Computed values

tetragonal Cu2AlTi (space group P4/nmm, no. 129)
functional: DFT-LDA
volume per atom: 12.9 Å³ per atom
measured: Cu2AlTi (Fm-3m): volume 13.66 Å³/atom (diffraction)

BiAgCs2Cl6 double perovskite, (001) in-plane biaxial strain of -0.8%
functional: HSE06 hybrid DFT
calculated direct gap Eg,dir: 3.837 eV

orthorhombic Mg2GeO4 (space group Imma, no. 74)
functional: PET-OMat-S (machine-learned potential)
remark: without LO-TO splitting
maximum zone-center phonon frequency (no LO-TO splitting): 671 cm⁻¹
measured: Mg2GeO4 (Fd-3m): highest zone-centre phonon 777 cm⁻¹ (powder, Raman)

MgAlAsO (space group Pca21)
functional: HSE06 hybrid DFT
E_f: -1.56 eV atom⁻¹

SrCaBr4 (space group Cmmm), on the lattice of SrCaCl4
functional: GGA-PBEsol
calculated direct gap Eg,dir: 4.452 eV

Li2GeSiS4 (space group Fmm2)
functional: PET-OMat-S (machine-learned potential)
E_f: -0.84 eV atom⁻¹

L10 FePt (space group P4/mmm)
functional: optB88-vdW
lowest zone-center optical phonon frequency (negative if imaginary): 152.5 cm⁻¹

rhombohedral Nb2B (space group R-3m, no. 166), keeping the Zr2B lattice
functional: r2SCAN meta-GGA
DOS near EF (about ±0.2 eV): 1.116 states/eV per atom

stannite SnHgCu2Te4
functional: MACE-MPA-0 (machine-learned potential)
E_f: -0.18 eV atom⁻¹

orthorhombic Bi2SiO5 (space group Cmc21, no. 36)
functional: GGA-PBEsol
mean high-frequency relative permittivity: 5.013
direction-averaged n(0): 2.239

AgHfNbO5 (space group C2/c)
functional: r2SCAN meta-GGA
effective mass of electrons: 0.51 m0

monoclinic ThAg2K2S4 (space group C2/m, no. 12), uniaxial [100] strain of +0.8%
functional: r2SCAN meta-GGA
remark: without LO-TO splitting
maximum zone-center phonon frequency (no LO-TO splitting): 283 cm⁻¹

tetragonal CuMgCa (space group I4mm, no. 107)
functional: TM
mean Fermi velocity ⟨vF⟩: 5.187 10⁵ m/s

cubic Cu3AsTe4 (space group P-43m, no. 215), pressure: 0.5 GPa
functional: r2SCAN meta-GGA
lowest zone-center optical phonon frequency (negative if imaginary): 46.76 cm⁻¹

trigonal Ca2BaBr6 (space group P-31m, no. 162), uniaxial [0001] strain of +2.4%, laterally clamped
functional: HSE06 hybrid DFT
lowest zone-center optical phonon frequency (negative if imaginary): 32.39 cm⁻¹

orthorhombic Si2GeSn (space group Fmm2, no. 42), uniaxial [001] strain of +1%
functional: r2SCAN meta-GGA
unit-cell edge length a: 4.043 Å
b-axis length: 9.669 Å
length of lattice vector c: 10.44 Å
D_calc: 4.029 g/cm3
mean nearest-neighbour distance: 2.450 Å
shortest Ge nearest-neighbour distance: 2.429 Å